Computed values

formula & symmetry & theory & mean atomic volume [Å³ per atom] & measured \\
\hline
V10Mo & C2/m & r2SCAN & 13.6 & - \\
La$_2$MgN$_2$ & I4/mmm & r2SCAN & 19.5 & - \\
Cu$_4$Au$_5$Ga$_2$ & C2/m & r2SCAN & 15.0 & - \\
Na$_2$ZnSiTe$_4$ & I$\bar{4}$2m & r2SCAN+rVV10 & 27.9 & - \\
Ra$_3$HgNb$_2$O$_9$ & P$\bar{3}$m1 & r2SCAN & 15.4 & - \\
Ca2FeTeO6 & P-1 & r2SCAN+U & 12.1 & - \\
PtCu$_6$Ag & P4/mmm & r2SCAN & 12.7 & - \\
Sc6Pd5Au & Cmmm & r2SCAN & 18.1 & - \\
CsPuSbO6 & Imma & r2SCAN & 16.9 & - \\
TiAl$_{28}$ & I$\bar{4}$3m & r2SCAN & 16.2 & - \\
UPtSn & P-62m & r2SCAN & 22.6 & UPtSn (F-43m): volume = 24.14 Å³/atom (diffraction) \\
Sc$_2$HfP$_3$ & C2/m & r2SCAN & 18.4 & - \\
Ag4Au4Sn & I4/mmm & r2SCAN & 18.0 & - \\
SrNiPdGe$_2$ & I$\bar{4}$m2 & r2SCAN & 18.9 & - \\
ZrSn$_3$ & Cmcm & r2SCAN & 24.3 & - \\
SrAg$_4$Zn & P$\bar{6}$m2 & r2SCAN & 21.1 & - \\